Computed values

[hybrid DFT (HSE06)] MnCuO2 (I4122): volume = 12 Å³ per atom; vs expt.: MnCuO2 (C2/m): volume 11.38 Å³/atom (diffraction)
[HSE06+D3] Au₄As₄Se₃S (P1, triclinic): volume = 23 Å³ per atom
[r²SCAN+rVV10] Ag₄AlGa (P321, trigonal): volume = 16 Å³ per atom
[MACE-MPA-0 (machine-learned potential)] V₅Cr₄Zn (P4/mmm, tetragonal): volume = 13 Å³ per atom
[r²SCAN+rVV10] As2OS2 (P1): volume = 21 Å³ per atom
[MS-B86bl] MgTe (Fm-3m): volume = 27 Å³ per atom; vs expt.: MgTe (P63mc): volume 33.00 Å³/atom (diffraction)
[DFT (r2SCAN)] Ti2MoAl2 (P-1): volume = 16 Å³ per atom
[r²SCAN+rVV10] 1T-tungsten diselenide: volume = 21 Å³ per atom; vs expt.: WSe2 (P63/mmc): volume 20.15 Å³/atom (diffraction)